Li5CSe2 (I4/m) by r²SCAN → atomic volume 17 Å³ per atom
Na2In2SiS6 (I-42d) by r2SCAN+rVV10 → density ρ 2.91 g/cm³, decomposition energy ΔE_d (compound minus competing phases) 45 meV atom⁻¹, cohesive energy of the solid 3.78 eV atom⁻¹ [measured: Na2In2SiS6 (monoclinic, Cc): density = 3.065 g/cm³ (single crystal, X-ray density)]
Cu2TaPN4 (I-4) by r2SCAN+rVV10 → density ρ 7.52 g/cm³, decomposition energy ΔE_d (compound minus competing phases) 79 meV atom⁻¹, cohesive energy of the solid 5.44 eV atom⁻¹
KNi2As2 (potassium nickel arsenide) (I4/mmm) by r²SCAN → calculated bandgap 0.0 eV
NaMg4BN4 (R-3m) by r²SCAN → density ρ 2.42 g/cm³, decomposition energy ΔE_d (compound minus competing phases) 107 meV atom⁻¹, cohesive energy of the solid 4.15 eV atom⁻¹
RbBa2Nb3O10 (rubidium barium niobium oxide) (P1) by evGW0 from r2SCAN → E_g^dir (evGW₀) 4.33 eV
KNaO (potassium sodium oxide) (C2/c) by HSE06 → magnetic moment per atom 0.0 μB/atom
LaFeTeO6 (P-31c) by r2SCAN+U → maximum local moment m_max 4.02 Bohr magnetons, μ_0M_s 0.00 T, magnetic energy difference ΔE = E_other − E_FM (lowest-energy other order) -3 meV per magnetic atom
LiTiCu4 (F-43m) by r²SCAN → calculated bandgap 0.0 eV
Zr2V3N3 (zirconium vanadium nitride) (C2) by GGA-PBE → shear modulus G 110 GPa, Young modulus 285 GPa
CoTiO3 (R-3) by r2SCAN+U → E_f -2.5 eV atom⁻¹ [measured: formation enthalpy = -1207.5 kJ/mol (trigonal, 298 K)]
LiH2PO4·H2O (P1) by r2SCAN+D4 → atomic volume 10 Å³ per atom
Mn-Co-Sn compound MnCoSn (P6_3/mmc) by GGA-PBE → magnetic moment per atom 1.2 μB/atom [measured: saturation moment per atom = 0.7 μB (Ni2In type)]
Cu2O(SO4) (C2/m) by r²SCAN → E_f -1.1 eV atom⁻¹ [measured: formation enthalpy = -917 kJ/mol, or -1.188 eV/atom (powder, 298.15 K, HCl solution calorimetry)]
KNaTe2 (Pmma) by r2SCAN+rVV10 → density ρ 4.00 g/cm³, decomposition energy ΔE_d (compound minus competing phases) 60 meV atom⁻¹, cohesive energy of the solid 2.66 eV atom⁻¹
K2Te3 (potassium telluride) (Imma) by r2SCAN+rVV10 → density ρ 3.96 g/cm³, decomposition energy ΔE_d (compound minus competing phases) 84 meV atom⁻¹, cohesive energy of the solid 2.65 eV atom⁻¹